According to GGA-PBEsol, Cu2Sb-type MnGeAl has an average volume per atom of 14.3 Å³ per atom. In the lab, it shows a volume of 15.15 Å³/atom (diffraction). According to SevenNet-l3i5 (machine-learned potential), Sc2AuCu (Fm-3m) has an average volume per atom of 18.6 Å³ per atom.